[r2SCAN+rVV10] C₁₂H₁₄N₄ (P-1): energy above the ground-state hull = 167 meV per atom, atomization energy per atom = 4.86 eV/atom, ρ = 1.51 g cm⁻³
[r²SCAN] NpLi₂Se₃ (Cmmm): m_h* along b = 1.2 m0, hole eff. mass (c direction) = 1.3 m0, m*_h,a = 3.5 m0
[r2SCAN+rVV10] C₆H₁₃NO₄ (P2/c): atomic volume = 8.7 Å^3/atom; vs expt.: volume 9.14 Å³/atom (220 K, diffraction)
[r2SCAN+rVV10] PaHICl (R3m): CIE L* = 39, color coordinate a* = -2, yellowness (b*) = -9, chroma C* = 9
[r²SCAN] Ga₂PdLa₂ (C2/m): heat of formation = -0.78 eV/atom
[r²SCAN] Ba₄Ge₂O (P2₁/m): average net Bader charge per Ba atom = 1.18 e, average net Bader charge per Ge atom = -1.64 e, average net Bader charge per O atom = -1.45 e
[r²SCAN] Sn₄RhS₈ (R-3m): elastic stiffness constant C11 = 111 GPa, elastic stiffness constant C12 = 34.2 GPa, elastic stiffness constant C13 = 31.5 GPa, elastic stiffness constant C33 = 94.4 GPa, elastic stiffness constant C44 = 33.2 GPa, elastic stiffness constant C14 = -0.7 GPa
[r²SCAN] PdBa₃Te₂O₉ (P-3m1): DOS at the Fermi level (SOC included) = 0.03 per eV per atom
[r2SCAN+rVV10] K₂CsTe₂ (P2₁/m): electric field gradient V_zz at Cs = 3.83 ×10²¹ V/m², Cs-site field-gradient asymmetry parameter = 0.32, absolute value of eQV_zz/h at the cesium nucleus = 0.318 MHz, highest NQR transition frequency for Cs = 0.067 MHz
[r²SCAN] MgPd6Ag2 (P42/mnm): electric field gradient V_zz at Mg = -0.42 ×10²¹ V/m², Mg-site field-gradient asymmetry parameter = 0.43, absolute value of eQV_zz/h at the magnesium nucleus = 2.03 MHz, highest NQR transition frequency for Mg = 0.589 MHz, electric field gradient V_zz at Ag = -2.66 ×10²¹ V/m², Ag-site field-gradient asymmetry parameter = 0.11
[r²SCAN] AuLaBaSi₃ (Fmmm): atomic volume = 24.1 Å^3/atom
[r²SCAN] In₂Ca₃P₄ (Pnnm): incompressibility = 55 GPa
[r2SCAN shifted to the HSE06 gap] rock salt AgCl (Fm-3m): static refractive index n(0) = 2.07, ε_∞ = 4.28, optical constant n at 589 nm = 2.13, direct optical absorption onset E_onset at 1 μm⁻¹ = 4.53 eV, computed absorption onset energy minus bandgap = 2.12 eV, direct optical absorption onset E_onset at 10 μm⁻¹ = 4.55 eV; vs expt.: refractive index 2.071 (at 589.3 nm), electronic permittivity 4 (NaCl type, infrared reflectivity oscillator fit)
[r2SCAN+rVV10] CsTbZnSe3 (Cmcm): heat of formation = -1.67 eV/atom
[HSE06] C₁₄H₃₂B₂CoO₁₈ (P-1): computed lowest direct bandgap = 3.93 eV
[r²SCAN] KH (Fm-3m): average net Bader charge per K atom = 0.78 e, average net Bader charge per H atom = -0.78 e
[r²SCAN] SnBiF₇ (P2₁/c): electric field gradient V_zz at Bi = -11.9 ×10²¹ V/m², Bi-site field-gradient asymmetry parameter = 0.68, absolute value of eQV_zz/h at the bismuth nucleus = 122 MHz, highest NQR transition frequency for Bi = 19.5 MHz, electric field gradient V_zz at Sn = -1.22 ×10²¹ V/m², Sn-site field-gradient asymmetry parameter = 0.59
[r²SCAN] Lu₃GdS₆ (P2₁/m): mean Gd Bader volume = 16.6 Å^3, mean Lu Bader volume = 13.8 Å^3, mean S Bader volume = 27.4 Å^3
[r²SCAN] ScCu5In7 (Imm2): interband imaginary permittivity ε″ at 3 eV = 15, interband imaginary permittivity ε″ at 5 eV = 5.4
[r²SCAN] AlZnHf₂ (Amm2): minimum zinc–aluminum bond distance d_min = 2.54 Å, minimum hafnium–zinc bond distance d_min = 2.85 Å, minimum hafnium–aluminum bond distance d_min = 2.86 Å
[r²SCAN] Ti3Co2Sn3 (P-62m): occupation n_3d per Ti atom = 3.0, centre of gravity of the occupied Ti 3d states with respect to the Fermi energy = -2.06 eV, occupation n_3d per Co atom = 7.8, centre of gravity of the occupied Co 3d states with respect to the Fermi energy = -2.32 eV, occupation n_5s per Sn atom = 1.4, centre of gravity of the occupied Sn 5s states with respect to the Fermi energy = -8.33 eV
[r²SCAN] TiZrCS (P6₃mc): absolute value of eQV_zz/h at the titanium nucleus = 2.30 MHz, highest NQR transition frequency for Ti = 0.494 MHz, electric field gradient V_zz at C = 0.44 ×10²¹ V/m², C-site field-gradient asymmetry parameter = 0.00, electric field gradient V_zz at S = 2.42 ×10²¹ V/m², S-site field-gradient asymmetry parameter = 0.00
[r²SCAN] CsKSiF6 (P312): n-type DOS effective mass = 0.63 m0, conduction band effective density of states N_c at 300 K = 1.2e+19 per cm³, E_CB2 − E_CB1 = 1.83 eV, valence-band density-of-states effective mass = 27 m0, effective density of states for holes at T = 300 K = 3.5e+21 per cm³, energy separation between the two highest valence bands = 0.00 eV
[r2SCAN+rVV10] VNaCsTe₃ (Cmcm): mean-field ordering temperature = 264 K, Weiss temperature = 248 K, magnon bandwidth = 290 meV, highest magnon speed = 12 km s⁻¹